Calculated properties

Formula	Space group	Method	Result	measured
cubic ZnTe	-	optB86b-vdW	elastic modulus C<sub>33</sub> 65.6 GPa; elastic modulus C<sub>44</sub> 30.0 GPa; elastic modulus C<sub>66</sub> 30.0 GPa	C44 31.2 GPa (300 K)
ferroelectric LiNbO<sub>3</sub>	R3c, #161	revPBE+D3	elastic modulus C<sub>33</sub> 226 GPa; elastic modulus C<sub>44</sub> 55.9 GPa; elastic modulus C<sub>66</sub> 68.1 GPa	C33 245 GPa (trigonal, single crystal, 298 K), C44 60 GPa (trigonal, 298 K), C66 72.977 GPa (single crystal, constant electric field, ultrasonic)
ThMn12-type TiBe<sub>12</sub>	-	BLYP	elastic modulus C<sub>33</sub> 272 GPa; elastic modulus C<sub>44</sub> 115 GPa; elastic modulus C<sub>66</sub> 110 GPa	-
monoclinic MnB<sub>4</sub>	P2<sub>1</sub>/c, #14	revPBE+D3	elastic modulus C<sub>33</sub> 571 GPa; elastic modulus C<sub>44</sub> 257 GPa; elastic modulus C<sub>66</sub> 256 GPa	-
chalcopyrite CdGeAs2	I-42d	vdW-DF-cx	elastic modulus C<sub>33</sub> 75.9 GPa; elastic modulus C<sub>44</sub> 37.8 GPa; elastic modulus C<sub>66</sub> 35.9 GPa	C33 83.4 GPa (tetragonal, single crystal, 298 K), C44 42.1 GPa (chalcopyrite, single crystal, 290 K, ultrasonic wave velocity), C66 40.8 GPa (tetragonal, single crystal, 298 K)
tetragonal LuNi<sub>2</sub>B<sub>2</sub>C	I4/mmm, #139	PBE	elastic modulus C<sub>33</sub> 310 GPa; elastic modulus C<sub>44</sub> 56.3 GPa; elastic modulus C<sub>66</sub> 140 GPa	C33 306.8 GPa (77 K, ultrasonic phase method), C44 59.7 GPa (77 K, ultrasonic phase method), C66 157.1 GPa (77 K, ultrasonic phase method)
K2NiF4-type Sr<sub>2</sub>RuO<sub>4</sub>	-	HSE06	elastic modulus C<sub>33</sub> 256 GPa; elastic modulus C<sub>44</sub> 62.3 GPa; elastic modulus C<sub>66</sub> 58.9 GPa	C33 257.2 GPa (tetragonal layered perovskite, single crystal, 4 K, resonant ultrasound spectroscopy), C44 69.5 GPa (tetragonal layered perovskite, single crystal, 4 K, resonant ultrasound spectroscopy), C66 65.5 GPa (tetragonal layered perovskite, single crystal, 4 K, resonant ultrasound spectroscopy)
cubic BAs	F-43m, #216	r2SCAN	elastic modulus C<sub>33</sub> 287 GPa	-
A7 Sb	-	vdW-DF2	elastic modulus C<sub>33</sub> 14.9 GPa; elastic modulus C<sub>44</sub> 10.6 GPa; elastic modulus C<sub>66</sub> 19.9 GPa	C33 42.7 GPa (single crystal, 293 K, ultrasonic), C44 39.6 GPa (trigonal, single crystal, 298 K), C66 34.2 GPa (single crystal, ultrasonic pulse echo)
cubic LiF	Fm-3m, #225	r2SCAN0	elastic modulus C<sub>33</sub> 147 GPa; elastic modulus C<sub>44</sub> 70.9 GPa; elastic modulus C<sub>66</sub> 70.9 GPa	C44 62.8 GPa (single crystal, 300 K, adiabatic)
L12 ZrRh3	Pm-3m	r2SCAN	elastic modulus C<sub>33</sub> 345 GPa; elastic modulus C<sub>44</sub> 151 GPa; elastic modulus C<sub>66</sub> 151 GPa	-
zinc-blende AlP	-	rVV10	elastic modulus C<sub>33</sub> 125 GPa; elastic modulus C<sub>44</sub> 62.3 GPa; elastic modulus C<sub>66</sub> 62.3 GPa	-
β-Ga<sub>2</sub>O<sub>3</sub>	-	revPBE+D3	elastic modulus C<sub>33</sub> 312 GPa; elastic modulus C<sub>44</sub> 49.0 GPa; elastic modulus C<sub>66</sub> 89.8 GPa	-
MgAgAs-type ErPdSb	-	LDA	elastic modulus C<sub>33</sub> 177 GPa; elastic modulus C<sub>44</sub> 57.3 GPa; elastic modulus C<sub>66</sub> 57.3 GPa	-
ZnAl2O4 spinel	Fd-3m	r2SCAN	elastic modulus C<sub>33</sub> 306 GPa; elastic modulus C<sub>44</sub> 149 GPa; elastic modulus C<sub>66</sub> 149 GPa	C44 139 GPa (spinel, single crystal, 298 K, Brillouin scattering)
akimotoite (MgSiO<sub>3</sub>)	R-3, #148	r2SCAN	elastic modulus C<sub>33</sub> 376 GPa; elastic modulus C<sub>44</sub> 109 GPa; elastic modulus C<sub>66</sub> 156 GPa	C33 382 GPa (ilmenite structure, 298 K), C44 106 GPa (ilmenite, single crystal), C66 152 GPa (ilmenite, single crystal)
zinc-blende BP	F-43m, #216	BEEF-vdW	elastic modulus C<sub>33</sub> 342 GPa; elastic modulus C<sub>44</sub> 187 GPa; elastic modulus C<sub>66</sub> 187 GPa	C44 160 GPa (293 K)
orthorhombic gadolinium orthoferrite	-	revPBE+D3	elastic modulus C<sub>33</sub> 257 GPa; elastic modulus C<sub>44</sub> 78.5 GPa; elastic modulus C<sub>66</sub> 102 GPa	-
V<sub>2</sub>AlC MAX phase	P6<sub>3</sub>/mmc, #194	optB86b-vdW	elastic modulus C<sub>33</sub> 330 GPa; elastic modulus C<sub>44</sub> 153 GPa; elastic modulus C<sub>66</sub> 134 GPa	-
ordered chalcopyrite ZnSnP<sub>2</sub>	-	HSE06+D3	elastic modulus C<sub>33</sub> 121 GPa; elastic modulus C<sub>44</sub> 58.4 GPa; elastic modulus C<sub>66</sub> 57.9 GPa	-
zinc-blende GaAs	F-43m	BLYP	elastic modulus C<sub>33</sub> 86.0 GPa; elastic modulus C<sub>44</sub> 46.4 GPa; elastic modulus C<sub>66</sub> 46.4 GPa	C44 59 GPa (zincblende)
elpasolite Cs<sub>2</sub>AgBiBr<sub>6</sub>	-	r2SCANh	elastic modulus C<sub>33</sub> 41.6 GPa; elastic modulus C<sub>44</sub> 8.0 GPa; elastic modulus C<sub>66</sub> 8.0 GPa	C44 10.1 GPa (single crystal, 293 K, Brillouin light scattering)
triclinic CuWO4	P-1	PBEsol	elastic modulus C<sub>33</sub> 185 GPa; elastic modulus C<sub>44</sub> 72.1 GPa; elastic modulus C<sub>66</sub> 72.9 GPa	-
chalcopyrite CuGaTe<sub>2</sub>	I-42d, #122	LAK	elastic modulus C<sub>33</sub> 75.8 GPa; elastic modulus C<sub>44</sub> 36.4 GPa; elastic modulus C<sub>66</sub> 36.3 GPa	-